DFT results

compound  space group  case  functional  remark  result  experimental value
vacancy-ordered double perovskite Cs2SnCl6  Fm-3m  (001) biaxial strain, ε = +0.5%  GLLB-SC  -  electron effective mass m* 0.73 m_e  -
CuTiS2  P-3m1  -  RPBE  -  DOS near E_F (about ±0.2 eV) 0.660 states/eV per atom; Fermi velocity averaged over the Fermi surface 3.148 10⁵ m/s  -
AgPdSn2  P-3m1  -  r2SCAN  -  formation energy -0.2 eV per atom  -
TaW2  I4/mmm  -  PBEsol  -  C13 192.5 GPa; C33 455.2 GPa; C44 123.2 GPa; Poisson's ratio (Voigt–Reuss–Hill average) 0.303; longitudinal wave velocity of the polycrystalline aggregate 4.950 km/s; speed of sound (shear waves, polycrystal) 2.632 km/s  -
CaAl2Ge2  P-3m1  -  PBEsol  doubtful  ω_p ∥ c 1.550 eV  -
NiAs-type PtSb  P63/mmc  -  optB88-vdW  -  average volume per atom 22 Å3/atom  volume 20.20 Å³/atom (diffraction)
ZrC2  P6/mmm  -  r2SCAN  -  DOS near E_F (about ±0.2 eV) 0.293 states/eV per atom; Fermi velocity averaged over the Fermi surface 8.628 10⁵ m/s; Drude plasma energy ħω_p averaged over directions 8.182 eV; free-carrier plasma energy in the ab plane 8.816 eV; direction-averaged ρλ 7.241 10⁻¹⁶ Ω m²; bulk resistivity × MFP, basal plane 6.421 10⁻¹⁶ Ω m²  -
MgAgAs-type LuPtSb  -  -  PBEsol  -  Poisson's ratio (Voigt–Reuss–Hill average) 0.296; longitudinal wave velocity of the polycrystalline aggregate 3.925 km/s; speed of sound (shear waves, polycrystal) 2.113 km/s; θ_D from elastic constants 249.0 K  -
rock-salt ScS  Fm-3m  at 4 GPa  PBEsol  -  average volume per atom 16 Å3/atom  ScS (Fm-3m) at ambient pressure: volume 17.23 Å³/atom (diffraction)
ScGaN2  P3m1  +1% biaxial strain in the (0001) plane  PBEsol  doubtful  harmonic mean of the directional hole effective masses 1.408 m_e  -
cubic BaF2  -  -  LDA  -  average volume per atom 18 Å3/atom  volume 19.86 Å³/atom (diffraction)
delafossite AgInO2  R-3m  +1% biaxial strain in the (0001) plane  PBEsol on HSE06 bands with spin–orbit coupling  -  directionally averaged electron mobility at 300 K 329.3 cm²/Vs; mean mobility of electrons parallel to the strained plane at T = 300 K 298.0 cm²/Vs; μ_e at 300 K (⊥ strained plane) 391.9 cm²/Vs; orientation-averaged mobility of holes at 300 K 14.02 cm²/Vs; average hole mobility in the strained plane at 300 K 15.61 cm²/Vs; hole mobility μ_h normal to the plane of strain at 300 K 10.84 cm²/Vs  AgInO2 (delafossite, R-3m): electron mobility 1.4 cm²/(V s) (film, 3.3e+20 carriers per cm³, 298 K, Hall mobility, n-type, Sn doped)
HfNiSi  F-43m  -  PBEsol  -  electron effective mass m* 0.60 m_e  -
cubic BAs  -  uniaxial [001] strain of +2.4%, laterally clamped  GFN1-xTB (tight binding)  -  E_strained − E_unstrained 6.668 meV/atom; stress along the uniaxial loading direction (positive for tension) 6.697 GPa  -
LaRuSi3  I4mm  -  PBEsol  -  resistivity ρ at 300 K 23 μΩ cm  -
brucite-type H2CdO2  -  (0001) biaxial strain, ε = -0.8%  PBE+D3(BJ)  -  calculated band gap E_g 1.7 eV  H2CdO2 (P-3m1): band gap 4.45 eV (nanostructure, 40 nm, optical absorption)
antifluorite Na2Se  Fm-3m  +3% uniaxial strain along [001], other dimensions held  LDA  -  E_strained − E_unstrained 2.677 meV/atom; stress along the uniaxial loading direction (positive for tension) 1.480 GPa  -
MgZnSe2  P3m1  (0001) biaxial strain, ε = +2%  PBEsol+D3  -  harmonic mean of the directional hole effective masses 0.346 m_e; E_strained − E_unstrained 5.275 meV/atom; ⟨σ_∥⟩ (tension positive) 1.750 GPa  -
NaCl-type SrO  -  under an applied pressure of 12 GPa  PBEsol  -  bulk modulus 146 GPa  SrO (NaCl type, Fm-3m) at ambient pressure: bulk modulus 91 GPa (mean cation polyhedral modulus, equals crystal's by symmetry)
Ta3NbC4  Pm-3m  -  PBEsol  -  max. Γ phonon freq. (computed cell) 618.6 1/cm; alloy formation enthalpy from the Fm-3m parent compounds TaC and NbC -2.524 meV/atom  -
cubic ZnS  -  -  PBEsol  -  ρ 4.205 g/cm3; mean nearest-neighbour (NN) spacing 2.321 Å; a-axis lattice constant 5.359 Å; ⟨d_NN⟩ (S site, 4-fold coordination) 2.321 Å  density 4.079 g/cm³ (cubic, single crystal, 302 K), a = 5.42 Å (β)
In2GaAs3  P-3m1  -  LDA  -  average volume per atom 21 Å3/atom  -
HfWCN  P3m1  -  PBEsol  -  DOS near E_F (about ±0.2 eV) 0.365 states/eV per atom; Fermi velocity averaged over the Fermi surface 3.661 10⁵ m/s; VRH shear modulus G 195.3 GPa; VRH Young's modulus 484.3 GPa; C11 564.7 GPa; C12 201.9 GPa  -
zinc-blende GaAs  F-43m  -1.5% uniaxial strain along [110]  PBEsol  -  average volume per atom 23 Å3/atom  unstrained GaAs (F-43m): volume 22.59 Å³/atom (diffraction)